DFT results

tetragonal ordered PbS0.5Se0.5 in P4/mmm, tetragonal, (110) biaxial strain, ε = +1.2% | HSE06 | calculated Eg 0.6 eV [expt.: unstrained PbS0.5Se0.5 (alloy, Fm-3m): band gap = 0.33 eV (300 K)]
tetragonal Ga3PAs2 in I-4m2, tetragonal, lattice fixed to that of Al3PAs2 | PBE (remark: doubtful) | relative permittivity εr (electronic contribution, averaged over directions) 13.03 | static refractive index n(0) averaged over directions 3.610
tetragonal Li3V8ZnO16 in P-4m2, tetragonal | PBE+U | atomic volume 11 Å³ per atom
orthorhombic GeTi2O6 in C222, orthorhombic | PBE | atomic volume 19 Å³ per atom
orthorhombic ordered Sr0.5Ca0.5TaO3 in Imm2, orthorhombic | r²SCAN | cell length a 5.655 angstrom | lattice constant b 7.949 angstrom | lattice parameter c 5.682 angstrom | density ρ 7.614 g/cm3 | mean nearest-neighbour distance 2.120 angstrom | shortest center-to-vertex distance in the Sr coordination polyhedron 2.525 angstrom
cubic TiNbCo4 in F-43m, cubic, (110) biaxial strain, ε = -3% | PBEsol | DOS within ~0.2 eV of EF 1.462 states/eV per atom | strain-induced change in total energy 34.53 meV per atom | avg. in-plane stress (+ = tension) -15.79 GPa
cubic perovskite PbSnO3 in Pm-3m, cubic, at a pressure of 2.5 GPa | PBEsol | calculated Eg^dir 2.815 eV [expt.: PbSnO3 (Fd-3m) at ambient pressure: band gap = 2.8 eV (powder, UV-vis diffuse reflectance)]
hexagonal ordered Ta0.5Nb0.5C in P-6, hexagonal | SevenNet-0 (machine-learned potential) | elastic constant C44 95.25 GPa | Poisson's ratio νH in the Hill approximation 0.376 | longitudinal acoustic velocity (polycrystalline average) 6.326 km s⁻¹ | S-wave velocity of the polycrystalline material 2.824 km s⁻¹ | elastic Debye temperature θD 411.5 K
CrW3C2N2 in Fmm2 | SevenNet-0 (machine-learned potential) | frequency of the lowest Γ-point optical mode (negative values denote imaginary frequencies) 52.15 1/cm
M'-type YTaO4, at a pressure of 5 GPa | HSE06@PBE | calculated Eg 5.9 eV [expt.: YTaO4 (P2/c) at ambient pressure: band gap = 5.1 eV (powder, absorption edge and luminescence excitation)]
Cs2CuAlI6 in Fm-3m | PET-MAD-S 1.6 (machine-learned potential) | atomic volume 37 Å³ per atom
MnFe3Pt4 in I4/mmm | PBE (remark: not the ground state) | DOS within ~0.2 eV of EF 0.908 states/eV per atom | spin polarization P close to the Fermi level -37.83 % | maximum spin magnetic moment on a single atom 3.441 μB
orthorhombic SbBN2 in Pmmn, orthorhombic | rev-vdW-DF2 | density ρ 5.689 g/cm3 | mean nearest-neighbour distance 1.637 angstrom | cell length a 2.712 angstrom | lattice constant b 4.784 angstrom | lattice parameter c 7.226 angstrom | ⟨d⟩ from the Sb site to its 3 NNs 2.308 angstrom
tetragonal HfSi2Ge3 in I-4m2, tetragonal | MACE-MPA-0 (machine-learned potential) (remark: doubtful: it relaxed to a cell whose proportions differ from the given one's by over 8%) | arithmetic mean of the Voigt and Reuss shear moduli 9.99 GPa | aggregate Young's modulus Y (VRH) 28.41 GPa | elastic constant C11 82.12 GPa | elastic constant C12 33.85 GPa | elastic constant C13 58.15 GPa | elastic constant C33 111.3 GPa
monoclinic ordered Cd0.5Hg0.5Se0.75Te0.25 in Pm, monoclinic | PBEsol | cell length a 7.171 angstrom | lattice constant b 4.389 angstrom | lattice parameter c 7.597 angstrom | density ρ 6.880 g/cm3 | mean nearest-neighbour distance 2.666 angstrom | lattice angle β of the conventional cell 90.02 degrees
orthorhombic ordered Zr0.25Ti0.75Si2 in Pmm2, orthorhombic | SCAN | calculated Eg 0.0 eV